{"compound": "LaScSb2O6", "space_group": "R3m", "method": "LDA", "calculated minimum direct band gap [eV]": 3.253}
{"compound": "GeNbCSn", "space_group": "Pmm2", "method": "PET-OMat-S (machine-learned potential)", "remark": "doubtful: it relaxed to a cell whose proportions differ from the given one's by over 8%", "GH [GPa]": 14.04, "polycrystalline Young's modulus (Hill) [GPa]": 39.76}
{"compound": "In2Ga3AlSb6", "space_group": "No. 25", "method": "PBE", "remark": "doubtful: it includes the strain energy of another functional's geometry", "ΔHf [eV/atom]": -0.14}
{"compound": "Sn2TiS6", "system": "sheet", "method": "HSE06", "calculated minimum direct band gap [eV]": 1.543}
{"compound": "LiGaSSe", "system": "sheet, in the unit cell of InGaSSe", "method": "PBEsol", "remark": "doubtful", "IP [eV]": 5.76}
{"compound": "anti-CdI2-type Ta2C", "system": "15 GPa", "method": "PBE", "mean atomic volume [Å3/atom]": 13.3, "measured": "Ta2C (P-3m1) at ambient pressure: volume = 13.77 Å³/atom (293 K, diffraction)"}
{"compound": "dyscrasite (Ag3Sb)", "space_group": "No. 25", "system": "biaxially strained by -1% in the (100) plane", "method": "r²SCAN", "D(E) averaged from about 0.2 eV below to about 0.2 eV above EF [states/eV per atom]": 0.269, "average vF [10⁵ m/s]": 9.300, "strain energy [meV/atom]": 1.074, "average in-plane normal stress (+ tensile, − compressive) [GPa]": -0.767}
{"compound": "InGaPAs", "space_group": "R3m", "system": "+1.5% uniaxial strain along [0001]", "method": "PBEsol", "remark": "without LO-TO splitting", "highest optical phonon frequency at Γ [cm⁻¹]": 309}